PBE+D3 gives O18Se5Sr2V3 in Pnma, #62 a formation energy of -1.7 eV per atom.

vdW-DF-cx gives MAX-phase CGeV2 a formation energy of -0.6 eV per atom.

vdW-DF-cx gives ClCrO in Pmmn, #59 a lattice constant a of 3.147 Å, a lattice constant b of 3.851 Å and a lattice constant c of 7.857 Å. As measured, ClCrO (Pmmn) has a = 3.179 Å (on the paper's own axes).

PBE+U gives Ni2O4Si spinel a volume of 10 Å³ per atom. Experimentally, Ni2O4Si (Fd-3m) has a volume of 9.30 Å³/atom (293 K, diffraction).

rev-vdW-DF2 predicts that CoGe3La in I4mm, #107 has a formation energy of -0.6 eV per atom.

rVV10 predicts that BaGa4Se7 in Pc, #7 has a volume of 27 Å³ per atom. Experiment gives it a volume of 26.01 Å³/atom (93 K, diffraction).

rVV10 gives ILi in Fm-3m, #225 a formation energy of -1.2 eV per atom. As measured, ILi (Fm-3m) has a formation enthalpy of -64.6 kcal/mol (NaCl type, 298 K).

vdW-DF2 predicts that Heusler Co2SiTi has a formation energy of -0.5 eV per atom. Experiment gives it a formation enthalpy of -245 kJ/mol (give or take 0.018, at 298 K, by direct synthesis calorimetry).

GGA-PBEsol predicts that CaTiSiO5 in C2/c has an elastic constant C33 of 242 GPa, an elastic constant C44 of 51.9 GPa and an elastic constant C66 of 66.7 GPa.

HSE06+D3 gives Cs2Hg6S7 in P42nm, #102 a theoretical band gap of 1.6 eV. When it is measured, the band gap is 1.63 eV (tetragonal).

HSE gives galena (PbS) in Fm-3m, #225 a theoretical least direct gap of 0.85 eV. Experiment gives PbS (Fm-3m) a smallest direct gap of 0.41 eV (rocksalt, 300 K).

vdW-DF3-opt2 predicts that AlB2-type NbB2 in P6/mmm has a volume of 9 Å³ per atom.